Calculated properties

crystal  symmetry  theory  result  measured
WVSi4  P4/mmm  PET-OMAD-S (machine-learned potential)  bulk modulus 194 GPa  -
rutile GeO2  P42/mnm  PBEsol  hole mass (harmonic mean over directions) 1.262 m_e; shear modulus (Hill average) 132.6 GPa; Young's modulus (Hill average) 333.7 GPa; elastic constant C11 293.3 GPa; elastic constant C12 172.0 GPa; elastic constant C13 166.8 GPa  shear modulus = 150.8 GPa (rutile structure, 298 K, isotropic average), Young's modulus = 378 GPa (tetragonal), C11 = 337.2 GPa (rutile structure, 298 K), C12 = 188.2 GPa (rutile structure, 298 K), C13 = 187.4 GPa (single crystal, ultrasonics)